- KInTe2 (I4/mcm): PBE volume 36 Å^3/atom [experimental value: volume 33.53 Å³/atom (diffraction)]
- ordered Mg0.25Cd0.25Zn0.5O (Amm2): PBE volume 14 Å^3/atom
- CoNiSi4 (Pmmn): MACE-MPA-0 (machine-learned potential) volume 13 Å^3/atom
- YInGa4Al2N8 (Pm): PET-MAD-S 1.6+D3(BJ) (machine-learned potential) volume 12 Å^3/atom
- ordered AlAs0.5Sb0.5 (P-4m2): r2SCAN+D3(BJ) volume 26 Å^3/atom
- BiSbTe3 (R3m): PET-OMAD-S+D3(BJ) (machine-learned potential) volume 31 Å^3/atom
- SrPd2As2 (I4/mmm): MACE-MPA-0 (machine-learned potential) volume 20 Å^3/atom
- L12 Ni3Pd: PBEsol volume 12 Å^3/atom
- La2GeI2 (C2/m): r2SCAN+rVV10 volume 38 Å^3/atom [experimental value: La2GeI2 (P-3m1): volume 37.29 Å³/atom (diffraction)]
- MnCoIn2 (P4/mmm): PBE volume 17 Å^3/atom
- ordered Fe3NiAs1.5P0.5 (Pm): MACE-MPA-0 (machine-learned potential) volume 12 Å^3/atom
- BiSb5Se3Te6 (Cm): PET-OMAD-S+D3(BJ) (machine-learned potential) volume 28 Å^3/atom
- low cristobalite (SiO2): Vashishta (force field) volume 14 Å^3/atom [experimental value: volume 14.40 Å³/atom (338 K, diffraction)]
- RuMo (R-3m): PET-OMat-S (machine-learned potential) volume 15 Å^3/atom
- TiO2 (Pnma): PBE+U volume 18 Å^3/atom [experimental value: TiO2 (P42/mnm): volume 10.41 Å³/atom (diffraction)]
- GeGaSbTe4 (R3m): rev-vdW-DF2 volume 29 Å^3/atom
- ordered Cd0.25Zn0.75Se (P-43m): WC volume 24 Å^3/atom
- ordered CdS0.5Te0.25Se0.25 (Pm): LDA volume 27 Å^3/atom
- B2PN (P-4m2): PBE volume 9 Å^3/atom
- wurtzite AlP: PBEsol volume 20 Å^3/atom
- RuCoNiAl6 (P3m1): PBEsol volume 15 Å^3/atom
- ordered Al0.5Ga0.5N (P3m1): PET-OMat-S (machine-learned potential) volume 11 Å^3/atom
- Ga3AlN3P (Cm): PET-OMat-S (machine-learned potential) volume 13 Å^3/atom
- B4P3N (Pm-3m): MACE-MPA-0 (machine-learned potential) volume 10 Å^3/atom